Al3 Li1 N4 Sr1 (space group No. 2), on the r2SCAN structure by HLE17 → theoretical least direct gap 3.79 eV
CaGeO3 perovskite (space group No. 62) by vdW-DF3-opt2 → volume 11 Å³/atom [observed: volume 10.32 Å³/atom (diffraction)]